Y4SiSe3 (Cmmm) by DFT-r2SCAN → reflectance trough wavelength 720 nm, reflectance at the local minimum of the reflection spectrum 21 %
Hf2NiN (Cmcm) by DFT-r2SCAN → unscreened plasma frequency 4.61 eV, √⟨v_F²⟩ 5.01 ×10⁵ m/s, electrical resistivity times electron MFP 12.6 ×10⁻¹⁶ Ω m², ωp,min 2.20 eV, largest principal plasma frequency 5.69 eV, figure of merit ρλ along the optimal transport axis 8.42 ×10⁻¹⁶ Ω m²
Sc3Cu2Au (P-3m1) by DFT-r2SCAN → ε′(633 nm) -3.2, imaginary relative permittivity (2nk) at 633 nm 6.2
Mg2CrN3 (Cmc21) by DFT-r2SCAN → electron effective mass along b 1.1 m₀, electron effective mass along [001] 2.2 m₀, electron effective mass along a 2.9 m₀
MgSb2Te4 (R-3m) by r²SCAN shifted to the HSE06 gap with spin–orbit coupling → n(0) 4.71, ion-clamped dielectric constant 22.2, index of refraction at 589 nm 5.34, birefringence in the long-wavelength limit 0.439, birefringence value (Δn) at λ = 589 nm 0.389, E_onset (direct absorption, α = 1/μm) 0.64 eV
La4NiIn (C2/c) by DFT-r2SCAN → interband part of Im ε(ω) at a photon energy of 3 eV 10, interband part of Im ε(ω) at a photon energy of 5 eV 5.3
RbMnRhCl6 (P312) by r²SCAN+U+rVV10 shifted to the HSE06 gap → n(0) 1.82, ion-clamped dielectric constant 3.31, index of refraction at 589 nm 1.88, birefringence in the long-wavelength limit 0.038, birefringence value (Δn) at λ = 589 nm 0.051, Abbe value 19
LiBeB14 (Imma) by DFT-r2SCAN → ΔEf -0.12 eV atom⁻¹
LaNb6Sn6 (Immm) by DFT-r2SCAN → interband part of Im ε(ω) at a photon energy of 0.5 eV 58, interband part of Im ε(ω) at a photon energy of 0.75 eV 51, interband part of Im ε(ω) at a photon energy of 1 eV 43, interband part of Im ε(ω) at a photon energy of 1.25 eV 32, interband part of Im ε(ω) at a photon energy of 1.5 eV 28, interband part of Im ε(ω) at a photon energy of 2 eV 18
WPd8 (I4/mmm) by DFT-r2SCAN → interband part of Im ε(ω) at a photon energy of 3 eV 17, interband part of Im ε(ω) at a photon energy of 5 eV 5.3
CaCoRuC2 (I-4m2) by DFT-r2SCAN → bare intraband plasma frequency ħω_p 3.88 eV, lowest principal unscreened plasma frequency 3.30 eV, lowest plasmon frequency 12.57 eV, fraction of incident sunlight absorbed by an opaque specimen 56 %, T_vis of a 10 nm film 36 %, width of the hyperbolic frequency range 0.00 eV
Cs3La2PuTe6 (C2/m) by r²SCAN+rVV10 → calculated E_gap 0.89 eV
NdBi2O4Cl (P4/mmm) by DFT-r2SCAN → electron DOS mass mde 0.32 m₀, NC (300 K) 4.4e+18 cm⁻³, energy offset of the second conduction band from the first 2.25 eV, hole effective mass 1.2 m₀, hole DOS effective mass 2.3 m₀, 300 K effective density of valence-band states NV 8.9e+19 cm⁻³
Nb3CTe3 (P21/m) by DFT-r2SCAN → calculated band gap including spin-orbit coupling 0.00 eV
Er(ClO4)3 (P63/m) by DFT-r2SCAN → cell volume per atom 12.8 Å^3/atom; vs measured: volume = 12.81 Å³/atom (diffraction)
Na2Tl3Br5 (C2/m) by r²SCAN+rVV10 → electron DOS mass mde 0.86 m₀, NC (300 K) 2e+19 cm⁻³, energy offset of the second conduction band from the first 1.01 eV, hole effective mass 1.2 m₀, hole DOS effective mass 1.3 m₀, 300 K effective density of valence-band states NV 3.7e+19 cm⁻³
C7H6AgI2NS (P21/c) by r²SCAN+rVV10 → E_above_hull 174 meV atom⁻¹, cohesive energy 4.61 eV atom⁻¹, calculated density 3.08 g/cm^3, ΔEf with SOC -0.055 eV atom⁻¹
Hf2Au2Zn15 (R-3m) by DFT-r2SCAN → ε′(633 nm) 0.93, imaginary relative permittivity (2nk) at 633 nm 23
K2La(NO3)5·2H2O (Fdd2) by DFT-r2SCAN → electron DOS mass mde 16 m₀, NC (300 K) 1.6e+21 cm⁻³, energy offset of the second conduction band from the first 0.00 eV, hole effective mass 45 m₀, hole DOS effective mass 16 m₀, 300 K effective density of valence-band states NV 1.6e+21 cm⁻³
LiAg2YBr6 (R-3) by r²SCAN+rVV10 → n(Ag 4d) per atom summed over filled states 9.9, occupied Ag 4d band centre relative to the VBM -1.92 eV, n(Y 4d) per atom summed over filled states 1.6, n(Br 4p) per atom summed over filled states 5.5, occupied Br 4p band centre relative to the VBM -2.28 eV
C30H24Mo4N6Ni2O14 (P-1) by r²SCAN+rVV10 → n(N 2p) per atom summed over filled states 3.4, occupied N 2p band centre relative to the VBM -4.96 eV, n(H 1s) per atom summed over filled states 0.7, occupied H 1s band centre relative to the VBM -6.43 eV, n(Ni 3d) per atom summed over filled states 8.2, occupied Ni 3d band centre relative to the VBM -1.59 eV
GaTiTaO6 (P42nm) by DFT-r2SCAN → conduction-band effective mass 1.20 m₀
NaPb2PuO6 (R3) by DFT-r2SCAN → 300 K effective density of valence-band states NV 7.5e+19 cm⁻³, valence-band separation Ev1 − Ev2 within the VBM spin channel 0.45 eV, E_VBM − E_VBM(opposite spin) 0.04 eV
CuAu7 (Fm-3m) by DFT-r2SCAN → elastic constant C11 173 GPa, elastic constant C12 146 GPa, elastic constant C44 33.7 GPa